With HSE06@PBE, we obtain for Al8As7Sb [Pmm2] a calculated energy gap of 1.67 eV. Calculations on beta-GaS with PBE+D3(BJ) yield a cell volume per atom of 21.6 Å3/atom. Measurements on GaS (P63/mmc) find a volume of 21.57 Å³/atom (diffraction). With revPBE, we obtain for a freestanding sheet of ReSSe a N(E) within ~0.2 eV of E_F of 0.557 states/eV per atom. Calculations on Cd4ZnSe4Te [R3m] (ε_[0001] = -1%, uniaxial) with DFT-PBE yield a cell volume per atom of 29.6 Å3/atom. Calculations on γ-Si3N4 ((001) in-plane biaxial strain of -1.5%) with HSE06@PBE yield a calculated smallest direct gap of 4.692 eV. Measurements on unstrained Si3N4 (Fd-3m) find a band gap of 4.85 eV (powder, soft X-ray emission and absorption). With DFT-PBE, we obtain for ScAlN2 [P4/mmm] (at 9 GPa) (remark: doubtful) a mean clamped-ion dielectric constant of 9.631. With DFT-PBE, we obtain for VSn2S3Se3 [P3m1] a net magnetization of 0.12 μB per atom. With MACE-MPA-0 (machine-learned potential), we obtain for PbCaHf2O6 [P4/mmm] a softest optical mode frequency at q = 0 (negative if unstable) of -139.4 cm⁻¹. Calculations on K2PtI6 [Fm-3m] with AM05 yield a calculated smallest direct gap of 0.217 eV. Measurements on K2PtI6 (P4/mnc) find a band gap of 1.36 eV (powder). Calculations on W5Mo3 [P2] (at 16 GPa) with DFT-r2SCAN yield a cell volume per atom of 15.1 Å3/atom. With WC, we obtain for Cu3PS4 [P2_1] a N(E) within ~0.4 eV of E_F of 0.459 states/eV per atom. With PET-OMAD-S (machine-learned potential), we obtain for InAl4P5 [R3m] (remark: without LO-TO splitting) a highest optical phonon frequency at Γ of 462 cm⁻¹. With HSE06@PBE, we obtain for CdPb4S5 [P-6m2] a calculated energy gap of 0.60 eV. With DFT-PBEsol, we obtain for Fe2Co4InAl [R-3m] ((0001) in-plane biaxial strain of +3.6%, no out-of-plane cell relaxation) (remark: doubtful) a N(E) within ~0.2 eV of E_F of 0.332 states/eV per atom and a spin polarisation in the vicinity of the Fermi level of 31.88 %. With DFT-PBE, we obtain for La3TiO6 [P3m1] a net magnetization of 0.10 μB per atom. With DFT-PBE, we obtain for LaYS3 [P3m1] (ε_[0001] = +3.6%, uniaxial) a cell volume per atom of 25.5 Å3/atom. With DFT-r2SCAN, we obtain for YRu2P2 [I4/mmm] (ε_[001] = -1%, uniaxial) a lattice parameter a of 4.040 Å, a c-axis length of 9.475 Å, a ρ of 7.581 g/cm3, a mean nearest-neighbor separation of 2.490 Å, a minimum distance from Ru to its nearest neighbors of 2.339 Å and a longest Ru–neighbour distance in the first coordination sphere of 2.339 Å. With DFT-PBE, we obtain for VAlO3 [R-3] ((0001) in-plane biaxial strain of -4.5%) a N(E) within ~0.2 eV of E_F of 0.343 states/eV per atom, a spin polarisation in the vicinity of the Fermi level of -88.93 % and a maximum local spin moment of 0.783 μB. With DFT-PBEsol, we obtain for a freestanding sheet of ScSbSeTe2 (ε_biax = +2% in plane) (remark: doubtful) an IP of 5.27 eV. With PET-OMAD-S (machine-learned potential), we obtain for Sn2CS [P6_3/mmc] an isotropic shear modulus μ (Hill approximation) of 50.67 GPa, a Hill-averaged Young's modulus of 128.3 GPa, a C11 of 147.5 GPa, a C12 of 55.65 GPa, a C13 of 53.95 GPa and a C33 of 209.8 GPa. Calculations on In2GaAsSb2 [Imm2] ((010) in-plane biaxial strain of +2.4%) with DFT-r2SCAN yield an E_strain of 10.61 meV/atom and a ⟨σ_∥⟩ (tension positive) of 2.267 GPa. With DFT-PBEsol, we obtain for monoclinic Ag3VO4 (remark: without LO-TO splitting) a highest optical phonon frequency at Γ of 808 cm⁻¹. Experiment gives it a highest zone-centre phonon of 822 cm⁻¹ (powder, 295 K, Raman spectroscopy). With r2SCAN+SOC, we obtain for Pd a cell volume per atom of 15.0 Å3/atom. Experimentally, it has a volume of 14.71 Å³/atom (diffraction). With DFT-PBEsol, we obtain for Al2GaP3 [Imm2] a ΔE_f of -0.52 eV per atom.